Compound, Symmetry, Case, Method, Remark, Result, experiment
C54-TiSi₂, -, pressure: 6 GPa, DFT (PBEsol), -, lattice parameter a 4.698 Å; lattice constant b 8.060 Å; unit-cell edge length c 8.424 Å; ρ 4.332 g/cm3; average nearest-neighbor distance ⟨d_NN⟩ 2.497 Å; shortest bond length from Ti to its first coordination sphere 2.510 Å, "TiSi2 (Fddd): a = 4.8, b = 8.27, c = 8.55 Å (quoted from Rosenkranz and Frommeyer, on the paper's own axes); TiSi2 (Fddd) at ambient pressure: density = 4.13 g/cm³ (pycnometry)"
dhcp La, "P6₃/mmc, hexagonal", -, PET-OMAD-S (machine-learned potential), doubtful: it relaxed to a cell whose proportions differ from the given one's by over 8%, elastic tensor component C44 2.01 GPa; Voigt-Reuss-Hill Poisson ratio ν_VRH 0.455; aggregate compressional wave velocity V_P 2.179 km s⁻¹; transverse acoustic velocity v_T in polycrystalline form 0.629 km s⁻¹; θ_D from the mean sound velocity 66.10 K, "Poisson's ratio = 0.288 (A3 (hexagonal)), longitudinal speed of sound = 2770 m/s (hexagonal, 293 K), transverse speed of sound = 1.5 km/s, Debye temperature = 140 K (hexagonal)"
antiperovskite Sr₃NSb, -, -, WC, doubtful: the gap is so narrow that the bands may be crossed or inverted, calculated smallest direct gap 0.141 eV, "band gap = 1.15 eV (powder, diffuse reflectance)"
CuTaW2, P4mm, -, DFT (PBEsol), without LO-TO splitting, ω_max(Γ) 206 cm-1, -
C15 LaNi2, Fd-3m, -, DFT (PBE), -, calculated electronic band gap 0.00 eV, "LaNi2 (phase not stated): band gap = 0 eV (a metal, no gap)"
SrAg₅, "P6/mmm, hexagonal", -, DFT (PBEsol), -, volume 20.8 Å³ per atom, volume = 21.47 Å³/atom (diffraction)
B11 TiCu, -, -, DFT (PBEsol), -, volume 13.8 Å³ per atom, volume = 14.22 Å³/atom (diffraction)
AgTi, I41/amd, -, DFT (PBEsol), -, ρ 7.793 g/cm3; average nearest-neighbor distance ⟨d_NN⟩ 2.847 Å; lattice parameter a 4.095 Å; unit-cell edge length c 7.914 Å; average distance from the Ti site to its 12 nearest neighbors 2.864 Å, -
InAl₂PAs₂, "I4̄m2, tetragonal", -, PBEsol+D3(BJ), doubtful, CBM effective mass 0.33 m_0, -
Ba₂ZnMoO₆, "Fm3̄m, cubic", -, mBJ, -, calculated smallest direct gap 3.076 eV, -
zinc-blende AlSb, -, uniaxial [111] strain of +1.5%, DFT (PBEsol), -, bulk modulus 52 GPa, unstrained AlSb (F-43m): bulk modulus = 56 GPa
SrHCl, "P4/nmm, tetragonal", -, DFT (PBEsol), -, lattice parameter a 4.057 Å; unit-cell edge length c 6.871 Å; ρ 3.643 g/cm3; average nearest-neighbor distance ⟨d_NN⟩ 2.655 Å; Cl–neighbour distance averaged over the 9 closest atoms 3.092 Å, "a = 4.092, c = 6.947 Å (PbFCl type), density = 3.48 g/cm³ (PbClF type, 298 K)"
antifluorite K2Se, Fm-3m, at 3 GPa, DFT (PBEsol), -, volume 32.2 Å³ per atom, K2Se (Fm-3m) at ambient pressure: volume = 37.69 Å³/atom (diffraction)
Mg₂Si, "Fm3̄m, cubic", -1.6% biaxial strain parallel to (001), PET-MAD-S 1.6+D3(BJ) (machine-learned potential), -, volume 20.2 Å³ per atom, unstrained Mg2Si (Fm-3m): volume = 21.22 Å³/atom (diffraction)
hexagonal diamond Si, P63/mmc, +0.75% shear strain between [1-100] and [11-20], GW (G₀W₀@PBE), -, calculated smallest direct gap 1.609 eV, unstrained Si (Fd-3m): smallest direct gap = 3.4 eV (300 K)
Cu3Al, Pm-3n, -, r2SCAN meta-GGA, -, volume 12.2 Å³ per atom, -